Computed values

## CdMgS4Zn2 [I-42m, #121], Cu replacing Zn, substituted fraction x = 1/8
DFT-r2SCAN results
unit cell dimension a: 5.537 Å
cell length c: 11.25 Å
mean distance between the dopant and its 4 nearest neighbours: 2.313 Å
relative change in mean atomic volume: -0.602 %

## LaOS [Cmce, #64]
DFT-r2SCAN results
unit cell dimension a: 13.25 Å
cell length b: 5.945 Å
cell length c: 5.940 Å
density: 5.308 g/cm³
average nearest-neighbor distance: 2.289 Å
minimum interatomic distance: 2.092 Å
experimental value: a = 13.215, b = 5.943, c = 5.938 Å (diffraction, on the paper's own axes)

## β-K2SO4-type Ba2O4Si, Ga replacing Si, substituted fraction x = 1/4
DFT-r2SCAN results
unit cell dimension a: 7.570 Å
cell length b: 5.773 Å
cell length c: 10.40 Å
mean distance between the dopant and its 4 nearest neighbours: 1.833 Å
relative change in mean atomic volume: 1.562 %

## RhRu3Y4 [P4/mmm, #123], Ag replacing Ru (site 2 of 3), substituted fraction x = 1/12
DFT-r2SCAN results
unit cell dimension a: 4.826 Å
cell length c: 6.809 Å
mean distance between the dopant and its 8 nearest neighbours: 3.031 Å
relative change in mean atomic volume: 1.235 %

## Co4Sn6Y [I-42m, #121]
DFT-r2SCAN results
unit cell dimension a: 6.667 Å
cell length c: 9.315 Å
density: 8.317 g/cm³
average nearest-neighbor distance: 2.565 Å
mean Co–neighbor distance (8 nearest neighbors): 2.616 Å

## Y2NbFeSi2 [P-4m2]
DFT-r2SCAN results
unit cell dimension a: 3.964 Å
cell length c: 7.516 Å

## NbS8Ta2W [P3m1, #156], Sb replacing Ta (site 2 of 2), substituted fraction x = 1/6
rVV10 results
unit cell dimension a: 3.365 Å
cell length c: 24.66 Å
mean distance between the dopant and its 6 nearest neighbours: 2.705 Å
relative change in mean atomic volume: 2.172 %

## AlC2PV4 [P-6m2, #187], Si replacing C, substituted fraction x = 1/8
DFT-r2SCAN results
unit cell dimension a: 3.030 Å
cell length c: 11.94 Å
mean distance between the dopant and its 6 nearest neighbours: 2.230 Å
relative change in mean atomic volume: 3.596 %

## Ga4InLa2Pd3 [C222, #21], Al replacing Ga (site 1 of 3), substituted fraction x = 1/12
DFT-PBEsol results
unit cell dimension a: 6.090 Å
cell length b: 6.115 Å
cell length c: 10.68 Å
mean distance between the dopant and its 4 nearest neighbours: 2.513 Å
relative change in mean atomic volume: 0.048 %

## K2NaNbO4 [I-4, #82]
DFT-PBEsol results
unit cell dimension a: 5.717 Å
cell length c: 9.268 Å
density: 2.829 g/cm³
average nearest-neighbor distance: 2.112 Å
minimum interatomic distance: 1.855 Å

## Al2InNP2 [Imm2, #44]
DFT-r2SCAN results
unit cell dimension a: 3.773 Å
cell length b: 11.07 Å
cell length c: 5.257 Å

## Ca2RuIr3Si4 [P-4m2], Sr substituting for Ca, 1 in 8
DFT-r2SCAN results
unit cell dimension a: 4.162 Å
cell length c: 9.737 Å
mean distance between the dopant and its 18 nearest neighbours: 3.261 Å
relative change in mean atomic volume: 0.631 %

## AsAuCa [P31m, #157]
DFT-r2SCAN results
unit cell dimension a: 7.190 Å
cell length c: 4.245 Å

## Ag2SnSiTe4 [Fmm2]
DFT-r2SCAN results
unit cell dimension a: 8.488 Å
cell length b: 10.15 Å
cell length c: 11.89 Å

## Al3CoPd2 [P4/mmm, #123], Fe replacing Co, substituted fraction x = 1/4
DFT-r2SCAN results
remark: doubtful
unit cell dimension a: 2.927 Å
cell length c: 9.342 Å
mean distance between the dopant and its 8 nearest neighbours: 2.490 Å
relative change in mean atomic volume: 0.294 %

## CaTi2O4 [Cmcm], Na substituting for Ti, 25% Na
DFT-r2SCAN results
unit cell dimension a: 3.002 Å
cell length b: 9.964 Å
cell length c: 10.45 Å
mean distance between the dopant and its 6 nearest neighbours: 2.336 Å
relative change in mean atomic volume: 4.540 %

## Ga3In3SSe5, Ge replacing Ga (next to 1 In, 2 S and 1 Se) in a sheet, substituted fraction x = 1/9
DFT-r2SCAN results
unit cell dimension a: 3.910 Å
cell length b: 20.09 Å
separation of the outermost nuclei along the surface normal: 5.462 Å
mean distance between the dopant and its 4 nearest neighbours: 2.534 Å
relative change in area per atom: 0.874 %

## 21R-CSi, Sn replacing Si (site 1 of 7), 3.57% Sn-doped
DFT-HSE06 results
unit cell dimension a: 3.091 Å
cell length c: 53.07 Å
mean distance between the dopant and its 4 nearest neighbours: 2.065 Å
relative change in mean atomic volume: 1.705 %

## Cu2InAlSe4 [I-42m], Cd substituting for In, 1 in 4
DFT-r2SCAN results
unit cell dimension a: 5.694 Å
cell length c: 11.35 Å
mean distance between the dopant and its 4 nearest neighbours: 2.632 Å
relative change in mean atomic volume: 0.023 %

## NbS3-I [P-1], Zr substituting for Nb (site 2 of 2), 25% Zr
r²SCAN+D3(BJ) results
unit cell dimension a: 5.020 Å
cell length b: 6.835 Å
cell length c: 9.135 Å
mean distance between the dopant and its 8 nearest neighbours: 2.624 Å
relative change in mean atomic volume: 1.952 %

## CrTa4, (100)-oriented film, roughly 7 Å in thickness, corresponding to a {210} face of the cubic parent
DFT-PBEsol results
unit cell dimension a: 3.156 Å
cell length b: 7.214 Å
average nearest-neighbor distance: 2.624 Å
separation of the outermost nuclei along the surface normal: 6.236 Å

## L10 IrNb, Rh replacing Nb, 25% Rh-doped
DFT-r2SCAN results
unit cell dimension a: 2.808 Å
cell length c: 3.869 Å
mean distance between the dopant and its 12 nearest neighbours: 2.784 Å
relative change in mean atomic volume: -3.670 %

## MgO2Zn [Pna2_1, #33]
DFT-r2SCAN results
unit cell dimension a: 5.646 Å
cell length b: 6.498 Å
cell length c: 5.156 Å
density: 4.272 g/cm³
average nearest-neighbor distance: 1.964 Å
minimum interatomic distance: 1.958 Å

## Ce3Sb5Ti [P6_3/mcm, #193], In replacing Sb (8-fold site), substituted fraction x = 1/20
DFT-PBEsol results
unit cell dimension a: 9.177 Å
cell length c: 6.141 Å
mean distance between the dopant and its 8 nearest neighbours: 3.227 Å
relative change in mean atomic volume: -0.276 %